Simulation summary

| Formula | Symmetry | Case | Method | Remark | Result | experiment |
|---|---|---|---|---|---|---|
| trigonal Fe5CoSe6 | P-3m1, trigonal | under uniaxial strain of +1.5% in the [11-20] direction | DFT (r2SCAN) | doubtful: the cells may be in different spin or electronic states, so their differences needn't come from the stated change | N(E) within ~0.4 eV of EF 0.725 states/eV per atom; spin polarisation near the Fermi level -18.86 %; largest single-site spin moment (m_max) 2.893 μB | - |
| monoclinic ordered Zr0.5Ti0.5TaIr2Si2 | Pm, monoclinic | -3% (001) biaxial strain | DFT-PBE | - | longest Ti–neighbour distance in the first coordination sphere 3.078 Å; lattice strain Δd/d0 of the (001) planes 2.620 % | - |
| Ta2O5 | Cmmm | -3.6% biaxial strain in the (001) plane, other dimensions held | DFT-PBEsol | - | mean NN distance 1.887 Å; shortest bond length from Ta to its first coordination sphere 1.839 Å; longest Ta–neighbour distance in the first coordination sphere 2.118 Å | - |
| cubic Sr2TiPbO6 | Fm-3m, cubic | - | DFT-PBEsol | without LO-TO splitting | highest optical phonon frequency at Γ 793 cm^-1 | - |
| Mo2CrN3 | Cmc21 | -1.2% biaxial strain in the (001) plane | DFT-PBEsol | - | atomic volume 9 Å^3/atom | - |
| stannite Ag2ZnSnS4 | - | +0.8% (100) biaxial strain | PET-OMAD-S (machine-learned potential) | - | total energy per atom referenced to zero strain 0.491 meV atom⁻¹; direction-averaged in-plane stress σip (positive for tension) 0.431 GPa | - |
| WC-type NbN | P-6m2 | +2% uniaxial strain along [0001] | DFT-PBEsol | - | atomic volume 11 Å^3/atom | unstrained NbN (P-6m2): volume 10.44 Å³/atom (diffraction) |
| kyanite (Al2SiO5) | - | under uniaxial strain of +3% in the [001] direction | DFT (r2SCAN) | - | electron effective mass m* 0.41 m0 | - |
| cubic Ac2ZnGe | Fm-3m, cubic | in the Ac2ZnSn lattice | DFT (r2SCAN) | - | N(E) within ~0.2 eV of EF 0.852 states/eV per atom; Fermi-surface average of vF 4.147 10⁵ m/s; Voigt–Reuss–Hill shear modulus 17.72 GPa; modulus of elasticity (Hill average) 45.21 GPa; C11 55.61 GPa; C12 22.60 GPa | - |
| orthorhombic Na6Cl5Br | Cmmm, orthorhombic | -1% (010) biaxial strain | DFT-PBE | - | electron effective mass m* 0.39 m0 | - |
| orthorhombic MgFeF4 | Cmmm, orthorhombic | under uniaxial strain of -2.25% in the [001] direction | DFT-PBEsol | - | magnetic moment 0.7 μ_B/atom | - |
| CsBiF6 | R-3 | -0.5% biaxial strain in the (0001) plane | DFT-PBE | - | atomic volume 21 Å^3/atom | unstrained CsBiF6 (R-3): volume 18.78 Å³/atom (diffraction) |
| CaAu2Se4 | I41/a | - | MACE-MPA-0 (machine-learned potential) | - | Voigt–Reuss–Hill shear modulus 11.45 GPa; modulus of elasticity (Hill average) 31.62 GPa; C11 52.80 GPa; C12 30.24 GPa; C13 40.82 GPa; C33 88.47 GPa | - |
| hexagonal Gd2O3 | P-3m1 | -1% uniaxial strain along [11-20] | DFT-PBEsol | - | magnetic moment 2.8 μ_B/atom | - |
| perovskite CsCdF3 | - | +2% (111) biaxial strain | DFT-PBE | without LO-TO splitting | highest optical phonon frequency at Γ 317 cm^-1 | - |
| hexagonal WVO4 | P-6m2, hexagonal | - | DFT (LDA) | - | N(E) within ~0.2 eV of EF 0.386 states/eV per atom; spin polarisation near the Fermi level -43.66 %; largest single-site spin moment (m_max) 0.325 μB | - |
| orthorhombic Ti2NbCN2 | Amm2, orthorhombic | biaxially strained by +1% in the (100) plane, cell otherwise fixed | PET-OMAD-S (machine-learned potential) | - | total energy per atom referenced to zero strain 4.053 meV atom⁻¹; direction-averaged in-plane stress σip (positive for tension) 6.358 GPa | - |
| monoclinic GaScO3 | Cm, monoclinic | +3.6% [001]/[010] shear strain | rev-vdW-DF2 | - | electron effective mass m* 0.41 m0 | - |
| monoclinic KSbSe2 | P2/c, monoclinic | - | DFT-PBE | doubtful: this method may have relaxed the cell to another structure than the given one | calculated minimum direct energy gap 1.250 eV | - |
| trigonal ordered GaSe0.75S0.25 | P3m1, trigonal | biaxially strained by -4.5% in the (0001) plane, cell otherwise fixed | r2SCAN+rVV10 | - | electron effective mass m* 0.47 m0 | - |
| rhombohedral ordered Mg0.2Zn0.8S | R3m, rhombohedral | - | MACE-MPA-0 (machine-learned potential) | - | atomic volume 21 Å^3/atom | - |
| ZrSn3S8 | - | sheet | DFT (r2SCAN) | - | a-axis lattice constant 3.670 Å; lattice parameter b 12.79 Å; mean NN distance 2.567 Å; thickness d from the bottommost to the topmost atom 2.978 Å | - |
| trigonal BaSi2 | - | - | DFT-PBE | - | ab-plane ρ × λ 22.77 10⁻¹⁶ Ω m²; out-of-plane (c-axis) ρλ product 30.01 10⁻¹⁶ Ω m² | - |
| tetragonal MnFeCo6 | P4/mmm, tetragonal | - | MACE-MPA-0 (machine-learned potential) | - | atomic volume 11 Å^3/atom | - |
| rhombohedral ordered NaCl0.8Br0.2 | R-3m, rhombohedral | -0.75% (0001) biaxial strain | PET-OMat-S (machine-learned potential) | - | total energy per atom referenced to zero strain 0.343 meV atom⁻¹; direction-averaged in-plane stress σip (positive for tension) -0.309 GPa | - |
| tetragonal CaLiBi | P4/nmm, tetragonal | - | PET-OMat-S (machine-learned potential) | - | C44 25.36 GPa; isotropic Poisson ratio (VRH) 0.203; speed of sound (longitudinal, polycrystalline) 3.423 km s⁻¹; speed of sound (shear waves, polycrystal) 2.090 km s⁻¹; Debye temperature from elastic constants 229.3 K | - |
| L12 PdAu3 | Pm-3m, cubic | under uniaxial strain of +3% in the [001] direction | DFT-PBEsol | - | volumetric mass density 17.65 g/cm^3; mean NN distance 2.812 Å; shortest bond length from Pd to its first coordination sphere 2.812 Å; longest Pd–neighbour distance in the first coordination sphere 2.873 Å; strain averaged over the two transverse directions -1.291 % | - |
| tetragonal Pb2CuTeO6 | I4/m, tetragonal | +1% (001) biaxial strain | PBE+U | - | electron effective mass m* 1.55 m0 | - |
| monoclinic ordered Ba0.25Sr0.75SiN2 | Cm, monoclinic | +1.5% (001) biaxial strain | CHGNet 0.3.0 (machine-learned potential) | - | total energy per atom referenced to zero strain 3.190 meV atom⁻¹; direction-averaged in-plane stress σip (positive for tension) 2.282 GPa | - |
| tetragonal SrAu2O4 | I41/a, tetragonal | - | PW91 | - | enthalpy of formation -1.2 eV/atom | - |
| trigonal SnSi5 | P3m1, trigonal | in the GeSi5 lattice | DFT (LDA) | - | N(E) within ~0.2 eV of EF 0.081 states/eV per atom | - |
| LaLuO3 | P3m1 | - | MACE-MPA-0 (machine-learned potential) | - | atomic volume 15 Å^3/atom | - |